| compound | symmetry | case | theory | result | experiment |
|---|---|---|---|---|---|
| ZrZnBi2 | Pnma | - | r²SCAN+rVV10 | total magnetic moment per atom 0.00 μB per atom | - |
| Ti2Zn3Si (titanium zinc silicide) | No. 69 | - | PBEsol | theoretical density 6.08 g cm⁻³; density of states at the Fermi energy 0.56 per eV per atom | - |
| MnIr4AlB2 (manganese iridium aluminum boride) | No. 166 | - | r2SCAN | K0 257 GPa | - |
| SnSiF | R-3m | - | r²SCAN+rVV10 | total magnetic moment per atom 0.00 μB per atom | - |
| BeB9O13(OH)3 | P1 | - | r2SCAN | formation energy -2.31 eV atom⁻¹ | - |
| Mo2O5 | C2/c | - | r²SCAN+U | calculated direct band gap 1.35 eV | - |
| MgTi3O4N2 | No. 1 | - | r2SCAN | K0 201 GPa | - |
| iron monosulfide | No. 36 | start: r²SCAN | G0W0@r²SCAN | r2SCAN+G0W0 band gap 0.92 eV; smallest same-spin direct gap from G0W0 on top of r²SCAN 0.98 eV; CBM exchange splitting ΔEex (G₀W₀/r²SCAN) 0.00 eV; spin splitting ΔE_VBM (G₀W₀/r²SCAN) 0.00 eV | FeS (hexagonal troilite, P-62c): band gap 0.04 eV |
| Ba2Nb2O5 (barium niobium oxide) | No. 123 | - | r2SCAN | volume 15.4 Å^3/atom | - |
| CaMgFeTe3 (calcium magnesium iron telluride) | No. 11 | - | r2SCAN | theoretical density 4.85 g cm⁻³; signed distance to the hull of all other phases (positive above) 73 meV atom⁻¹; E_coh per atom 3.51 eV atom⁻¹ | - |
| Cs2MnF5 (cesium manganese fluoride) | No. 123 | - | r²SCAN+U | total magnetic moment per atom 0.00 μB per atom | - |
| Ti8Co2CuC8 (titanium cobalt copper carbide) | No. 139 | double counting: fixed, bands: pbesol, kelvin: 600 | PBEsol+DMFT at 600 K with a fixed double counting, paramagnetic | PM-state E_gap (DMFT) 0.0 eV; DMFT mass renormalization 2.12; DMFT Sommerfeld coefficient per mole of formula units 48.5 mJ/(mol K²); max. long-lived local moment mz (DMFT, PM phase) 0.91 μB; maximum DMFT instantaneous local moment √⟨m_z²⟩ 1.60 μB | - |
| Co12Rh13H7 (cobalt rhodium hydride) | No. 166 | - | r2SCAN | K0 223 GPa | - |
| GeTaS4 | No. 10 | - | r²SCAN+rVV10 | maximum local magnetic moment 0.33 μB; Js 0.00 T; absolute value of the spin polarization at EF 0.00 %; energetic preference for ferromagnetism over the lowest-lying alternative ordering -25 meV per magnetic atom | - |
| Cd3InCr8AsSe3S12 | P1 | - | r2SCAN | total magnetic moment per atom 0.86 μB per atom | - |
| RbBa2BiTe | Pnma | - | r²SCAN+rVV10 | K0 20 GPa | - |
| Al3B8 (aluminum boride) | No. 71 | - | r2SCAN | theoretical density 2.83 g cm⁻³; E_coh per atom 5.48 eV atom⁻¹; density of states at the Fermi energy 0.163 per eV per atom | - |
| Cr2RuS5 | C2/c | - | r²SCAN+rVV10 | volume 16.4 Å^3/atom | - |
| MnFeV2O6 (manganese iron vanadium oxide) | No. 1 | - | r²SCAN+U | total magnetic moment per atom 0.00 μB per atom | - |
| NiCoScF7 | P21/c | - | r²SCAN+U | formation energy -3.10 eV atom⁻¹ | - |
| CoPtGa2O6 (cobalt platinum gallium oxide) | No. 58 | - | r²SCAN+U | formation energy -1.56 eV atom⁻¹ | - |
| SrCoPd | Imma | - | r2SCAN | formation energy -0.13 eV atom⁻¹ | - |
| Ba2Al2Se5 | C2/c | - | r²SCAN+rVV10 | volume 29.0 Å^3/atom | - |
| YNb2Al4 | I4/mmm | - | r2SCAN | volume 18.5 Å^3/atom | - |